First-principles data

HISS predicts that La3As2Se in Immm (with the lattice vectors of La3As2S) has a computed band-gap energy of 0.00 eV. DFT-HSE06 gives NbV3CN3 in P3m1 (on the lattice of NbW3CN3) a computed band-gap energy of 0.00 eV. DFT (LDA) gives CaKCsBrI3 in Imm2 (with the lattice vectors of CsRbCaBrI3) a computed band-gap energy of 3.62 eV. optB88-vdW gives CdSnO3 (cadmium metastannate) in R3c a computed band-gap energy of 0.65 eV. As measured, CdSnO3 (Pnma) has a band gap of 3.0 eV (powder). DFT-HSE06 gives NbPtAl2 intermetallic in P4/mmm (uniaxial strain ∥ [001]: +1.5%) a computed band-gap energy of 0.00 eV. GW (G₀W₀@r2SCAN) predicts that Pb5SSe2Te2 in R-3m has a computed band-gap energy of 0.83 eV. DFT-PBEsol gives Ag3SiF7 in Cm (+4.5% biaxial strain in the (100) plane, other dimensions held) a computed band-gap energy of 1.26 eV. DFT-HSE06 gives SnNbS2Se2 in P-3m1 a computed band-gap energy of 0.00 eV. DFT-r2SCAN gives NaCuC2 (sodium copper carbide) in P4/mmm (uniaxial strain ∥ [100]: -0.5%) a computed band-gap energy of 1.04 eV. DFT-HSE06 predicts that BaSrFe2O6 (barium strontium iron oxide) in Fm-3m has a computed band-gap energy of 0.00 eV. DFT-r2SCAN predicts that CdHg2ZnS4 (cadmium mercury zinc sulfide) in Amm2 has a computed band-gap energy of 0.70 eV. MS-B86bl predicts that YAuInAl4 intermetallic in P4/mmm has a computed band-gap energy of 0.00 eV.